Calculated properties

- Mg2AsPS6 (space group R3): MACE-MPA-0+D3(BJ) (machine-learned potential) G$_H$ 18.04 GPa, E$_{Hill}$ 45.31 GPa, elastic constant C$_{11}$ 105.6 GPa, elastic constant C$_{12}$ 30.46 GPa, elastic constant C$_{13}$ 6.99 GPa, elastic constant C$_{33}$ 32.21 GPa
- Y$_2$MgS$_3$ (space group No. 164): GGA-PBEsol frequency of the lowest Γ-point optical mode (negative values denote imaginary frequencies) 124.2 cm^-1, phonon-limited basal-plane resistivity at 300 K 27.74 uOhm cm, phonon contribution to the c-axis resistivity at 300 K 258.9 uOhm cm, e-ph coupling constant 0.454, electronic mean free path ℓ at 300 K 7.439 nm
- Ag$_2$RbFrTe$_2$ (space group No. 164), at 1.5 GPa: AM05 calculated lowest direct bandgap 0.520 eV
- LaRhAl4Si2 (space group P4/mmm), on the lattice of SrRhAl4Si2: HSE density of states N(E) averaged over approximately E$_F$ ± 0.2 eV 0.221 states/eV per atom
- AgK$_2$RbO$_2$ (space group No. 139): LDA (remark: doubtful: it includes the strain energy of another functional's geometry) E$_f$ -1.11 eV/atom
- GaZr$_2$ (space group No. 194): vdW-DF-cx E$_f$ -0.49 eV/atom [expt.: GaZr2 (I4/mcm): formation enthalpy = -160.2 kJ/mol (powder, high-temperature direct synthesis calorimetry)]
- RhNiP (space group P4/nmm): HSE density of states N(E) averaged over approximately E$_F$ ± 0.2 eV 0.088 states/eV per atom
- TlCaSbBr$_2$Cl$_4$ (space group No. 5): r²SCAN (remark: doubtful) electron effective mass m* 1.14 m₀
- MoZnCdMgO$_6$ (space group No. 146): GGA-PBEsol elastic constant C$_{13}$ 80.89 GPa, elastic constant C$_{33}$ 185.3 GPa, elastic constant C$_{44}$ 56.00 GPa, polycrystalline Poisson's ratio ν (Hill average) 0.297, v$_L$ (polycrystal) 6.097 km/s, transverse acoustic velocity v$_T$ in polycrystalline form 3.275 km/s
- Ba$_2$PI (space group No. 166): PET-OMat-S (machine-learned potential) G$_H$ 12.90 GPa, E$_{Hill}$ 32.75 GPa, elastic constant C$_{11}$ 44.48 GPa, elastic constant C$_{12}$ 12.26 GPa, elastic constant C$_{13}$ 16.47 GPa, elastic constant C$_{33}$ 34.04 GPa
- Na$_2$SiTeO$_6$ (space group No. 146): HSE calculated energy band gap 5.26 eV
- Hf2ZrSe6 (space group Cm): GGA-PBEsol atomic volume 24.5 Å³/atom